Q: What does PET-OMAD-S (machine-learned potential) give for ordered In0.5Ga0.5As0.25Sb0.25P0.5 [Pm]?
A: The volume is 25.3 Å³/atom.

Q: What does PBEsol give for Ti3CoIr2Al6 [Cmmm] (at 15 GPa)?
A: The density of states within about 0.4 eV of the Fermi level is 0.600 states/eV per atom.

Task: estimate the HSE06 result for YRhGe3 [I4mm].
Answer: density of states within about 0.2 eV of the Fermi level 0.224 states/eV per atom, shear modulus (Hill average) 45.61 GPa, Young's modulus (Hill average) 120.5 GPa, elastic constant C11 181.2 GPa, elastic constant C12 67.62 GPa and elastic constant C13 82.42 GPa

As measured, YSF (P63/mmc) has a volume of 19.88 Å³/atom (diffraction).
Task: estimate the PBEsol result for YSF (yttrium fluorosulfide) [Pnma].
Answer: volume 20.0 Å³/atom

Task: estimate the PBEsol+DMFT result for VK2Br3F [Immm] (remark: not the ground state).
Answer: theoretical band gap 3.00 eV

Task: estimate the SOGGA11 result for Fe2P-type Pd2Ge.
Answer: volume 15.6 Å³/atom

Q: What does r²SCAN+D3(BJ) give for Pt2SnSe6 [P-3m1] (+0.5% biaxial strain in the (0001) plane)?
A: The lowest optical phonon at the zone centre (negative if imaginary) is 21.61 cm⁻¹.

In the lab, unstrained MnAgO2 (C2/m) shows a band gap of 1.43 eV (powder, indirect optical transition).
Task: estimate the r2SCAN result for MnAgO2 [C2/m] (+1% biaxial strain in the (100) plane) (remark: not the ground state; doubtful: the gap is so narrow that the bands may be crossed or inverted).
Answer: theoretical band gap 0.12 eV